When NaCl-type terbium(III) nitride is calculated with r²SCAN+D4, the shear modulus (isotropic average) is 132 GPa, the polycrystalline Young's modulus E is 315 GPa, the ν (polycrystalline) is 0.198, the stiffness matrix element C11 is 360 GPa, the stiffness matrix element C12 is 80.7 GPa and the stiffness matrix element C13 is 80.7 GPa.
We ran r²SCAN+D4 on In₂BP₃O₁₂ (P6₃/m) and found that its unit-cell edge length a is 8.164 Å and its c lattice constant is 7.774 Å. Experiment gives In2BP3O12 (P63/m) a = 8.17, c = 7.737 Å (293 K, diffraction).